Task: estimate the PBEsol result for rock-salt silver chloride.
Answer: modulus of rigidity (Hill average) 7.78 GPa, Young's modulus (Voigt–Reuss–Hill average) 22.32 GPa, C11 77.46 GPa, C12 45.75 GPa and C44 4.62 GPa
When it is measured, the shear modulus is 8.03 GPa (isotropic average of measured elastic constants), the Young's modulus is 20 GPa, the C11 is 58.6 GPa (295 K), the C12 is 36.11 GPa (NaCl type, single crystal, 300 K, adiabatic) and the C44 is 6.25 GPa (single crystal, 293 K, ultrasonic).

Q: What does PET-OMAD-S+D3(BJ) (machine-learned potential) give for monoclinic PtZrS4 [C2/m, #12]?
A: The modulus of rigidity (Hill average) is 19.97 GPa, the Young's modulus (Voigt–Reuss–Hill average) is 52.30 GPa, the highest Gamma-point phonon wavenumber of the calculated cell is 359.0 cm⁻¹, the total-energy difference E − E(ordered P2/m) is -11.79 meV per atom and the Poisson's ratio ν_H in the Hill approximation is 0.310.